| formula | space group | system | theory | result | experiment |
|---|---|---|---|---|---|
| PN2Cl5 | P1 | - | r2SCAN+D3(BJ) | computed smallest direct gap 3.317 eV | - |
| ordered W0.75Mo0.25O3 | #47 | (010) plane strained biaxially by -1.6% | DFT (r2SCAN) | computed smallest direct gap 0.664 eV | - |
| zirconium molybdate | #164 | at 6 GPa | hybrid DFT (HSE06) | computed smallest direct gap 4.410 eV | - |
| layered hexagonal MgMoN2 | - | under +3% shear between [11-20] and [0001] | GLLB-SC | computed smallest direct gap 2.035 eV | - |
| Na5H4F | #166 | +1% biaxial strain in (0001), no Poisson relaxation | hybrid DFT (HSE06) | computed smallest direct gap 5.362 eV; energy relative to the unstrained cell 0.496 meV/atom; mean in-plane stress, positive in tension 0.664 GPa | - |
| antimony selenoiodide | #62 | (001) plane strained biaxially by +2.25% | HSE06@PBE | computed smallest direct gap 2.071 eV | - |
| ZrS2O6 | #164 | - | DD-RSH-CAM | computed smallest direct gap 6.862 eV | - |
| NaCu2InTiSe4 | P-42m | on the lattice of Cu2AgInTiSe4 | hybrid DFT (HSE06) | computed smallest direct gap 1.990 eV | - |
| PdTeO3 | #11 | (001) plane strained biaxially by +2% | hybrid DFT (HSE06) | computed smallest direct gap 2.623 eV; median energy of the optical transitions 7.139 eV | - |
| Cd2Zn3STe4 | #160 | under +6.75% shear between [1-100] and [11-20] | DFT (r2SCAN) | computed smallest direct gap 0.553 eV | - |
| Cs3SeO4F | #140 | - | CAM-B3LYP | computed smallest direct gap 9.291 eV | - |
| C12Cl8N4O2 | #12 | - | HSE06+D3(BJ) | computed smallest direct gap 2.059 eV; hole mass (harmonic mean over directions) 2.080 m_e | - |
| ordered Sn0.75Ge0.25S | #13 | in the Sn3GeSe4 lattice | hybrid DFT (HSE06) | computed smallest direct gap 0.490 eV | Sn0.75Ge0.25S (Pnma): smallest direct gap 1.31 eV (nanostructure, diffuse reflectance) |
| PbBe2ZnSe4 | #6 | - | GW (G₀W₀@r2SCAN) | computed smallest direct gap 2.008 eV | - |
| Ba3In2As2P2 | #8 | - | evGW@r2SCAN | computed smallest direct gap 1.097 eV | - |
| Sn3ZrS3Se5 | Cm | - | HSE06+D3(BJ) | computed smallest direct gap 1.272 eV | - |